compound, space group, system, functional, remark, cell volume per atom [Å³/atom], experimental value
indium aluminum gallium antimonide (In4AlGaSb6), "P3m1, trigonal", -, PET-MAD-S 1.6 (machine-learned potential), -, 33.0, -
Pb6S3SeTe2, C2/m, +1% biaxial strain in the (100) plane, DFT (LDA), -, 27.7, -
KLaIrO4, I4mm, +0.75% biaxial strain in the (110) plane, SevenNet-l3i5 (machine-learned potential), -, 14.4, -
ordered Sn0.5Ge0.5S0.5Te0.5, "R3m, rhombohedral", -, rev-vdW-DF2, -, 27.5, -
FeO4, C2/c, -, rev-vdW-DF2, -, 13.2, -
beta-CuBr, P63mc, -, DFT-PBE, -, 23.5, volume 23.77 Å³/atom (diffraction)
TaNbW2O8, Cmm2, +2% biaxial strain in the (010) plane, DFT-PBEsol, "doubtful: the cells may differ in a second way, such as a distortion that only some of them made, so their differences needn't come from the stated change", 11.7, -
intermetallic MnPd, "P4/mmm, tetragonal", -, LAK, doubtful: it relaxed to a cell whose proportions differ from the given one's by over 8%, 15.9, volume 14.84 Å³/atom (diffraction)